| formula | space group | system | theory | remark | formation energy from the elements [eV atom⁻¹] | observed |
|---|---|---|---|---|---|---|
| orthorhombic AuAg | Imma | - | r²SCAN | doubtful: it includes the strain energy of another functional's geometry | -0.06 | Ag0.5Au0.5 (alloy, Fm-3m): formation enthalpy -0.95 kcal/mol (solid solution) |
| orthorhombic barium monogermanide (BaGe) | Cmcm | - | GGA-PBEsol | - | -0.63 | - |
| monoclinic Sn2HfGeP4 | Cm | - | MACE-MPA-0 (machine-learned potential) | - | -0.06 | - |
| cubic LaGeAlTiO6 | F-43m | - | SevenNet-0 (machine-learned potential) | - | -2.68 | - |
| trigonal SnZrWTe6 | P3m1 | - | PET-OMat-S (machine-learned potential) | doubtful: it includes the strain energy of another functional's geometry | -0.24 | - |
| orthorhombic Co2PtNi | Pmmm | - | SevenNet-0 (machine-learned potential) | - | -0.01 | - |
| β-indium monoselenide | - | - | DFT-LDA | - | -0.49 | InSe (phase not stated): formation enthalpy -28 kcal/mol, or -0.607 eV/atom (298 K) |
| hexagonal Co2Pt2SiGe | P-6m2 | - | GGA-PBEsol | - | -0.29 | - |
| trigonal CoRuNi | P3m1 | - | MACE-MPA-0 (machine-learned potential) | - | 0.16 | - |
| monoclinic HfZr2O6 | C2 | - | GGA-PBEsol | - | -3.22 | - |
| monoclinic Li3AlGa2S3Se3 | Cm | - | rVV10 | - | -0.95 | - |
| Au4PbSiSb4 | Amm2 | - | GGA-PBEsol | - | 0.17 | - |
| tetragonal SnAlAsSe | P4/mmm | - | GGA-PBE | - | -0.21 | - |
| Ge4SSe7 | C2 | - | r²SCAN | - | -0.32 | - |
| monoclinic W3MoGeSi7 | Cm | - | PET-OMat-S (machine-learned potential) | - | -0.31 | - |
| orthorhombic TiSn2SiO8 | Cmm2 | - | MACE-MPA-0 (machine-learned potential) | - | -2.34 | - |
| WMoTe4 | - | sheet | MACE-MPA-0+D3(BJ) (machine-learned potential) | - | -0.05 | - |
| tetragonal Na2HfVO4 | P4/mmm | - | LAK | doubtful: it includes the strain energy of another functional's geometry | -2.52 | - |
| MoSi2-type Hf2Cu | - | - | optB86b-vdW | - | -0.17 | - |
| ZrSeTe | - | two-dimensional structure | GGA-PBEsol | - | -0.97 | - |
| WReTe4 | P-6m2 | - | optB88-vdW | doubtful: it includes the strain energy of another functional's geometry | 0.19 | - |
| half-Heusler MgAuSn | F-43m | - | WC | - | -0.50 | - |
| Ta4NBr | P4mm | - | GGA-PBE | - | -0.29 | - |
| rhombohedral Zn2Ga2C3 | R3m | - | optB88-vdW | - | 0.79 | - |
| K2HgF4 | I4/mmm | - | GGA-PBEsol | - | -2.16 | - |
| hexagonal Hf4GeAlC2 | P-6m2 | - | SevenNet-l3i5 (machine-learned potential) | - | -0.81 | - |
| B2 RuGa | Pm-3m | - | GGA-PBE | - | -0.27 | formation enthalpy -70.8 kJ/mol (powder, high-temperature direct synthesis calorimetry) |
| orthorhombic PZT 50/50 (Pb2ZrTiO6) | Pmm2 | - | r²SCAN | doubtful: it includes the strain energy of another functional's geometry | -2.68 | - |
| monoclinic Ga3AlPBi3 | Cm | - | r²SCAN | doubtful: it includes the strain energy of another functional's geometry | -0.08 | - |
| Nb2O5 | Pmmn | - | MACE-MPA-0 (machine-learned potential) | - | -2.74 | Nb2O5 (high-temperature form, P2/m): formation enthalpy -454 kcal/mol (298 K) |
| SrSc2PbO6 | P4/mmm | - | MACE-MPA-0 (machine-learned potential) | - | -2.53 | - |
| tetragonal copper(II) sulfide (CuS) | P42/mmc | - | GGA-PBEsol | - | -0.16 | CuS (covellite, P63/mmc): formation enthalpy -53.1 kJ/mol, or -0.275 eV/atom (298.15 K) |